Computed values

Calculations on CuNd2O4 (I4/mmm, tetragonal) (-1.5% isotropic strain within the (001) plane) with HSE06 yield a magnetization M of 0.79 Bohr magnetons per atom.
Calculations on a two-dimensional crystal of BN with LDA yield an IP of 6.09 eV.
With LDA, we obtain for Al2GaInO6 (Cm, monoclinic) (-3% isotropic strain within the (010) plane) an orientationally averaged effective hole mass (harmonic average) of 2.401 mₑ.
With PBE, we obtain for Ga3AlN4 (Pm-3m, cubic) a ρ of 6.425 g cm⁻³, an average nearest-neighbour interatomic distance of 2.113 Å, a unit-cell parameter a of 4.227 Å and an average of the 6 shortest interatomic distances from the Al site of 2.113 Å.
Calculations on zincblende ZnS (F-43m, cubic) (-1.2% isotropic strain within the (001) plane) with PBE (remark: without LO-TO splitting) yield an ω_max(Γ) of 271 cm⁻¹. As measured, unstrained ZnS (F-43m) has a highest zone-centre phonon of 276.9 cm⁻¹ (inelastic neutron scattering at room temperature).
Calculations on Bi2MnCa (P4/nmm, tetragonal) (biaxially strained by -3% in the (110) plane, cell otherwise fixed) with PBEsol yield a magnetization M of 0.00 Bohr magnetons per atom.
With Stillinger-Weber (force field), we obtain for Zn2SeTe (R3m, rhombohedral) (remark: without LO-TO splitting) an ω_max(Γ) of 314 cm⁻¹.
Calculations on RuPdSi (P-62m, hexagonal) (-1% isotropic strain within the (0001) plane) with PBEsol yield a unit-cell parameter a of 6.171 Å, a c lattice constant of 3.721 Å, a ρ of 9.562 g cm⁻³, an average nearest-neighbour interatomic distance of 2.386 Å, a shortest Ru nearest-neighbour distance of 2.325 Å and a largest Ru–ligand distance in the first coordination shell of 2.448 Å.
With PET-OMat-S+D3(BJ) (machine-learned potential), we obtain for Sn2SiGeO8 (Pmmm, orthorhombic) a mean atomic volume of 10.7 Å³/atom.
With PBEsol, we obtain for WPO5 (Pnma, orthorhombic) (-0.5% isotropic strain within the (001) plane) a unit-cell parameter a of 11.17 Å, a b-axis lattice constant of 5.297 Å, a c lattice constant of 6.683 Å, a ρ of 4.952 g cm⁻³, an average nearest-neighbour interatomic distance of 1.623 Å and a shortest W nearest-neighbour distance of 1.857 Å. Experiment gives WPO5 (Pnma) a = 11.188, b = 5.228, c = 6.558 Å (single crystal, single-crystal X-ray diffraction at room temperature, on the paper's own axes).
With PBE, we obtain for AuAg3In3Ga (Amm2) (-3% biaxial strain in the (010) plane, other dimensions held) a near-Fermi-level density of states (DOS, window half-width ≈ 0.2 eV) of 0.318 states/eV per atom, an elastic strain energy of 18.86 meV/atom and an average in-plane stress (tensile positive) of -5.103 GPa.
Calculations on a two-dimensional crystal of GaN with PBE+D3 yield a theoretical minimum vertical band gap of 2.506 eV.